Simulation summary

According to GW (G0W0 from PBE), half-Heusler NbRuSb (F-43m, cubic) has a calculated minimum vertical band gap of 1.890 eV.

At the GW (G0W0 from PBE) level, Ga2AlN3 (P-3m1, trigonal) (in the Sc2AlN3 lattice) shows a calculated minimum vertical band gap of 2.568 eV. As measured, Ga2AlN3 (alloy, P63mc) has a band gap of 4.09 eV (film, photoluminescence peak).

At the HSE06@PBE level, NaCl-type SrS (-0.75% isotropic strain within the (001) plane) shows a calculated minimum vertical band gap of 3.948 eV. Measurements on unstrained SrS (NaCl type, Fm-3m) find a smallest direct gap of 4.83 eV (single crystal, 2 K, direct gap at X point).

According to PBE0, Ga2AlAs3 (I-4m2, tetragonal) has a calculated minimum vertical band gap of 2.273 eV.

According to LDA, InAl2N3 (P3m1) has a calculated minimum vertical band gap of 1.277 eV.

At the HSE06 level, zinc-blende AlP (F-43m) (-0.5% biaxial strain in the (001) plane) shows a calculated minimum vertical band gap of 4.226 eV. In the lab, unstrained AlP (zincblende, F-43m) shows a smallest direct gap of 3.62 eV (300 K, excitonic gap, photoluminescence).

At the HSE06@PBE level, zinc-blende GaP (F-43m, cubic) (-0.5% isotropic strain within the (001) plane) shows a calculated minimum vertical band gap of 2.827 eV. When unstrained GaP (zincblende, F-43m) is measured, the smallest direct gap is 2.8 eV (0 K).

At the LDA level, GaBP2 (P3m1) shows a calculated minimum vertical band gap of 0.973 eV.

At the GW (G0W0 from PBE) level, CuAu-ordered GaAlN2 (P-4m2) (+0.5% biaxial strain in the (001) plane) shows a calculated minimum vertical band gap of 4.275 eV.

At the LDA level, InI (Cmcm, orthorhombic) shows a calculated minimum vertical band gap of 0.922 eV.

According to PBEsol, Na3As-type Li3P (-1% isotropic strain within the (0001) plane) has a calculated minimum vertical band gap of 2.027 eV.

At the r2SCAN level, galena (PbS) (+3.6% biaxial strain in (001), no Poisson relaxation) shows a calculated minimum vertical band gap of 0.899 eV. Experiment gives unstrained PbS (rocksalt, Fm-3m) a smallest direct gap of 0.41 eV (300 K).

According to WC, ordered Cd0.5Zn0.5S (P-4m2, tetragonal) (in the CdZnSe2 lattice) has a calculated minimum vertical band gap of 0.935 eV.

According to HSE06@PBE, tetragonal PtS (-4.5% isotropic strain within the (001) plane) has a calculated minimum vertical band gap of 1.317 eV. Experimentally, PtS (tetragonal, B17, P42/mmc) has a band gap of 0.64 eV (polycrystal, thermal gap, p-type).

According to revPBE, CsNbF6 (R-3, rhombohedral) has a calculated minimum vertical band gap of 5.705 eV.

At the PBEsol level, half-Heusler LiZnN (at 5 gigapascals) shows a calculated minimum vertical band gap of 0.867 eV. As measured, LiZnN (F-43m) at ambient pressure has a band gap of 1.98 eV (photoacoustic spectroscopy).